HSE06@PBE run on BiSeI (space group Pnma), (010) surface, 8.5 Å film finished: calculated smallest direct gap = 2.777 eV [measured: BiSeI (Pnma): smallest direct gap = 1.39 eV (film, room-temperature photoluminescence peak)]
GGA-PBEsol run on Al3ScYN5 (space group Cm) finished: density ρ = 4.553 g/cm3, nearest-neighbor distance averaged over all atoms = 2.018 Å, cell parameter a = 9.480 Å, b-axis lattice constant = 4.441 Å, cell length c = 6.685 Å, angle between the a and c axes of the conventional cell = 132.4 degrees